Computed values

Task: estimate the PBEsol result for frankdicksonite (barium fluoride).
Answer: formation energy -3.87 eV/atom
As measured, BaF2 (Fm-3m) has a formation enthalpy of -1207.1 kJ/mol (298 K).

Q: What does MACE-MPA-0 (machine-learned potential) give for Cs4PF (Pmn21) (+3% biaxial strain in the (001) plane) (remark: doubtful: it relaxed to a cell whose proportions differ from the given one's by over 8%)?
A: The energy relative to the unstrained cell is 7.966 meV/atom and the mean in-plane stress, positive in tension is 0.763 GPa.

Q: What does PBE+D3(BJ) give for Ti2SSe2Te (Cm)?
A: The density is 5.381 g/cm³, the mean distance to the nearest neighbour is 2.508 Å, the lattice constant a is 13.46 Å, the lattice constant b is 3.465 Å, the lattice constant c is 6.082 Å and the β of the conventional cell is 115.9 °.

Q: What does rev-vdW-DF2 give for cubic WCl₆ (tungsten hexachloride) (#229) ((001) plane strained biaxially by -0.5%)?
A: The energy relative to the unstrained cell is 0.263 meV/atom and the mean in-plane stress, positive in tension is -0.123 GPa.

Q: What does LDA give for monoclinic TiSnS₂Se₂ (#6) (remark: doubtful: it includes the strain energy of another functional's geometry)?
A: The formation energy is -0.79 eV/atom.

Task: estimate the r²SCAN result for tetragonal Ti₅B₂Si (#140).
Answer: density of states within about 0.4 eV of the Fermi level 1.199 states/eV per atom

Task: estimate the r²SCAN result for CsCl-type AlRu.
Answer: volume 13.3 Å³/atom
Experimentally, it has a volume of 13.39 Å³/atom (diffraction).

Task: estimate the revPBE result for monoclinic Na₄AgAlSn₂ (#12) (remark: doubtful).
Answer: density of states within about 0.2 eV of the Fermi level 0.118 states/eV per atom

Task: estimate the PBEsol result for orthorhombic PdNiSi₂ (#25) (-1.5% axial strain in the [001] direction).
Answer: lattice constant a 3.186 Å, lattice constant b 3.308 Å, lattice constant c 14.39 Å, density 7.267 g/cm³, mean distance to the nearest neighbour 2.317 Å and shortest distance from Pd to its first shell of neighbours 2.372 Å

Task: estimate the PBE result for orthorhombic BaPd₂SbBi (#25).
Answer: volume 26.1 Å³/atom

Task: estimate the PET-OMat-S (machine-learned potential) result for monoclinic Ga2S3 (Cc).
Answer: volume 22.7 Å³/atom
As measured, it has a volume of 21.34 Å³/atom (294 K, diffraction).

Q: What does PBEsol give for L10 PtFe (#123) (at 6 GPa)?
A: The volume is 13.2 Å³/atom.
Measurements on PtFe (P4/mmm) at ambient pressure find a volume of 13.80 Å³/atom (diffraction).

Q: What does r2SCAN+rVV10 give for α′-Ag₃In (#221)?
A: The density of states within about 0.2 eV of the Fermi level is 0.293 states/eV per atom and the mean Fermi velocity is 12.78 10⁵ m/s.

Task: estimate the GW (G₀W₀@PBE) result for periclase (magnesium oxide) ((111) plane strained biaxially by +1.2%).
Answer: calculated smallest direct gap 6.578 eV
In experiments on unstrained MgO (NaCl type, Fm-3m), the band gap is 8.0 eV.

Task: estimate the MACE-MPA-0 (machine-learned potential) result for rhombohedral BaLaSn₂O₆ (#155).
Answer: formation energy -2.40 eV/atom

Task: estimate the rev-vdW-DF2 result for a two-dimensional structure of Bi₃SbTe₆ (uniaxial strain of +2% parallel to the shortest primitive vector) (remark: doubtful).
Answer: electron affinity 4.71 eV

Q: What does HSE06@PBE give for InGaS2 (R3m)?
A: The calculated band gap is 1.65 eV.

Q: What does r2SCAN+D4 give for cubic Er (erbium) (#225) (+0.8% axial strain in the [001] direction)?
A: The density of states within about 0.2 eV of the Fermi level is 7.609 states/eV per atom, the spin polarisation near the Fermi level is -81.26 % and the largest spin moment on one atom is 2.681 μB.
In experiments on unstrained Er (hcp, P63/mmc), the ordered moment is 9 μB (for Er, neutron diffraction).

Task: estimate the optB88-vdW result for hexagonal Na₃Cl₂I (#187).
Answer: hole mass (harmonic mean over directions) 0.695 m_e

Q: What does rigid-ion Morse (force field) give for hexagonal Ca₅ZnO₆ (#187) ((0001) plane strained biaxially by +3%)?
A: The energy relative to the unstrained cell is 15.94 meV/atom and the mean in-plane stress, positive in tension is 4.857 GPa.

Task: estimate the PBEsol result for LaYAl2O6 (P-3m1).
Answer: calculated band gap 3.27 eV

Task: estimate the PET-OMAD-S (machine-learned potential) result for monoclinic TaWGe₂Si₂ (#8).
Answer: formation energy -0.29 eV/atom

Q: What does SevenNet-l3i5 (machine-learned potential) give for tetragonal Th₂In (#140)?
A: The formation energy is -0.19 eV/atom.

Task: estimate the rev-vdW-DF2 result for tetragonal TaWO₄ (#119).
Answer: density of states within about 0.2 eV of the Fermi level 0.232 states/eV per atom

Task: estimate the PBE+U result for monoclinic YRu₂VO₇ (#15).
Answer: calculated gap between filled and empty bands at the mesh's k-points, which can be wider than the band gap (0 if under 0.1 eV) 0.00 eV

Task: estimate the PBEsol result for PbHg2ZnTe4 (Pmm2).
Answer: lattice constant a 4.527 Å, lattice constant b 9.724 Å, lattice constant c 6.381 Å, density 7.000 g/cm³, mean distance to the nearest neighbour 2.756 Å and shortest distance from Hg to its first shell of neighbours 2.806 Å

Task: estimate the PBEsol result for tetragonal ordered Ge₀.₇₅Sn₀.₂₅ (#115) ((100) plane strained biaxially by +1%).
Answer: density of states within about 0.2 eV of the Fermi level 0.079 states/eV per atom

Q: What does PBEsol give for a two-dimensional structure of AuP?
A: The work function is 4.69 eV.

Task: estimate the MACE-MPA-0 (machine-learned potential) result for monoclinic CuMgHBr₂ (#10) (remark: without LO-TO splitting).
Answer: highest zone-center phonon 1413 cm-1

Task: estimate the PET-OMAD-S (machine-learned potential) result for alpha-tin (#227).
Answer: bulk modulus 42 GPa
In the lab, it shows a bulk modulus of 42.5 GPa (semiconducting form).

Task: estimate the HSE06@PBE result for YInGaN3 (C2/m) (at 3 GPa).
Answer: calculated smallest direct gap 1.972 eV

Q: What does SevenNet-0 (machine-learned potential) give for rhombohedral YAlO₃ (yttrium orthoaluminate) (#167)?
A: The volume is 10.4 Å³/atom.
In the lab, YAlO3 (P63/mmc) shows a volume of 12.34 Å³/atom (diffraction).